Simulation summary

LaPb2 in I41/amd by GAM → enthalpy of formation 0.0 eV per atom; vs observed: LaPb2 (phase not stated): formation enthalpy -180.8 kJ/mol (direct isoperibol calorimetry)
CuScMg$_2$ in No. 139 by r2SCAN+SOC → calculated energy gap 0.0 eV
NbTa$_4$HfC$_6$ in No. 156 by r²SCAN → near-Fermi-level density of states (DOS, window half-width ≈ 0.4 eV) 0.290 states/eV per atom
ZrCdRb$_2$O$_4$ in No. 82, on the lattice of K2CdZrO4 by HSE (remark: doubtful: it relaxed to a cell whose proportions differ from the given one's by over 8%; without LO-TO splitting) → ω$_{max}$(Γ) 769 cm^-1
V2MoRh in P4/mmm by MACE-MPA-0 (machine-learned potential) → frequency of the lowest Γ-point optical mode (negative values denote imaginary frequencies) 117.4 cm^-1
CuLaBaO$_4$ in No. 107, +3% biaxial strain in the (001) plane by MACE-MPA-0 (machine-learned potential) (remark: without LO-TO splitting) → ω$_{max}$(Γ) 472 cm^-1
WNb$_3$O$_8$ in No. 221, +1.6% uniaxial strain along [111] by HSE → average volume per atom 10 Å^3/atom
AgBaSiGe$_2$ in No. 107 by r²SCAN → near-Fermi-level density of states (DOS, window half-width ≈ 0.2 eV) 0.219 states/eV per atom, free-carrier plasma energy averaged over all directions 4.974 eV, basal-plane Drude plasma energy ħω_p 5.894 eV, ρ$_{0λ}$ averaged over transport directions 20.50 10⁻¹⁶ Ω m², in-plane ρ$_0$ × λ (⊥ c) 15.20 10⁻¹⁶ Ω m²
Ca2ScNbO6 in R-3 by TPSSh → calculated lowest direct bandgap 4.392 eV
MgZrIrAl in F-43m by CAM-B3LYP → calculated energy gap 3.8 eV
SbP5 in Cm by PET-MAD-S 1.6+D3(BJ) (machine-learned potential) → enthalpy of formation 0.1 eV per atom
Sc$_2$S$_2$Se in No. 166 by r2SCAN+D3(BJ) → frequency of the lowest Γ-point optical mode (negative values denote imaginary frequencies) 86.07 cm^-1
Ni$_4$W in No. 166 by HISS (remark: doubtful: the cell isn't fully relaxed) → average volume per atom 13 Å^3/atom; vs observed: Ni4W (I4/m): volume 11.67 Å³/atom (diffraction)
Cu3Ga in I4/mmm by r²SCAN → near-Fermi-level density of states (DOS, window half-width ≈ 0.2 eV) 0.282 states/eV per atom, mean Fermi speed 11.58 10⁵ m/s
NiIrMo$_2$ in No. 123 by r²SCAN → near-Fermi-level density of states (DOS, window half-width ≈ 0.2 eV) 0.667 states/eV per atom, mean Fermi speed 4.286 10⁵ m/s, free-carrier plasma energy averaged over all directions 6.119 eV, basal-plane Drude plasma energy ħω_p 6.552 eV, intraband plasma frequency ω$_p$ (E ∥ c) 5.145 eV, ρ$_{0λ}$ averaged over transport directions 8.966 10⁻¹⁶ Ω m²
GaNaFr$_2$Cl$_3$F$_3$ in No. 42 by N12 → average electron effective mass 0.50 m0